{"formula": "double perovskite Ba2MgOsO6", "case": "at 3 GPa", "xc": "WC", "net moment [μB/atom]": 0.17}
{"formula": "RbCl", "sg": "Pm-3m", "xc": "GW (G0W0@LDA)", "calculated smallest direct gap [eV]": 7.835, "observed": "RbCl (Fm-3m): band gap = 8.3 eV"}
{"formula": "Cu4In3AlO8", "sg": "C2/m", "case": "-1.5% biaxial strain in the (001) plane", "xc": "PBEsol", "volume [Å³/atom]": 12.6}
{"formula": "Ta2NbN3", "sg": "P-62m", "case": "at 4 GPa", "xc": "SevenNet-l3i5 (machine-learned potential)", "volume [Å³/atom]": 11.5}
{"formula": "Mn2GaAlSn2", "sg": "P4mm", "case": "spins alternating (100) planes", "xc": "LAK", "density of states within about 0.4 eV of the Fermi level [states/eV per atom]": 0.408, "largest spin moment on one atom [μB]": 3.555}
{"formula": "ZrHf2TiO8", "sg": "C222", "xc": "TPSS", "calculated band gap [eV]": 3.07}
{"formula": "TiNb2N3", "sg": "I4/mmm", "case": "+2% uniaxial strain along [110]", "xc": "PBE", "volume [Å³/atom]": 10.6}
{"formula": "LaLuAl2O6", "sg": "I-42m", "case": "+2% uniaxial strain along [110]", "xc": "PBE", "calculated smallest direct gap [eV]": 3.924}
{"formula": "WMoN2", "sg": "P3m1", "case": "-1.2% biaxial strain in the (0001) plane", "xc": "PBE", "volume [Å³/atom]": 11.7}
{"formula": "PbAlS2F", "sg": "P4/mmm", "xc": "revPBE", "remark": "doubtful", "hole mass (harmonic mean over directions) [m_e]": 0.771}
{"formula": "AuAgHg2", "sg": "Pmm2", "xc": "MACE-MPA-0 (machine-learned potential)", "volume [Å³/atom]": 20.2}
{"formula": "MgZnHf2O6", "sg": "R3", "xc": "MACE-MPA-0 (machine-learned potential)", "volume [Å³/atom]": 11.9}
{"formula": "vacancy-ordered double perovskite Cs2SnCl6", "sg": "Fm-3m", "xc": "SevenNet-0 (machine-learned potential)", "volume [Å³/atom]": 34.7, "observed": "volume = 30.78 Å³/atom (diffraction)"}
{"formula": "LiCoOSe", "sg": "R3m", "case": "at 4.5 GPa", "xc": "r2SCAN", "mean electron mass [m_e]": 2.10}
{"formula": "InGaS2", "case": "sheet, +3% biaxial strain in its plane", "xc": "PBEsol", "energy relative to the unstrained cell [meV/atom]": 13.49, "mean in-plane stress, positive in tension [N/m]": 2.442}
{"formula": "Sr3TiRuO7", "sg": "I4mm", "xc": "r²SCAN+rVV10", "density of states within about 0.4 eV of the Fermi level [states/eV per atom]": 0.134, "spin polarisation near the Fermi level [%]": -61.81}
{"formula": "Lu8O8STe3", "sg": "P4/mmm", "xc": "PBEsol", "calculated band gap [eV]": 0.58}
{"formula": "ScAlO3", "sg": "R32", "case": "at 4 GPa", "xc": "LDA", "mean electron mass [m_e]": 1.78}
{"formula": "HfTi3O8", "sg": "Cm", "case": "-2.25% biaxial strain in the (001) plane", "xc": "GLLB-SC", "mean electron mass [m_e]": 1.36}
{"formula": "GaScO3", "sg": "Cm", "case": "+1.8% shear strain between [001] and [010]", "xc": "rev-vdW-DF2", "mean electron mass [m_e]": 0.41}
{"formula": "AlB2-type ScZn2", "case": "at 3 GPa", "xc": "vdW-DF-cx", "remark": "without LO-TO splitting", "top optical phonon [cm-1]": 231}
{"formula": "Sr3Fe2O5Br2", "sg": "I4/mmm", "case": "+0.75% uniaxial strain along [001]", "xc": "LDA", "net moment [μB/atom]": 0.63}
{"formula": "alpha-quartz SiO2", "case": "+1.2% uniaxial strain along [0001]", "xc": "PBEsol", "energy relative to the unstrained cell [meV/atom]": 0.390, "uniaxial stress, positive in tension [GPa]": 1.090}
{"formula": "Ir2RhAl3", "sg": "P4/mmm", "xc": "r2SCAN", "remark": "doubtful", "density of states within about 0.2 eV of the Fermi level [states/eV per atom]": 0.219}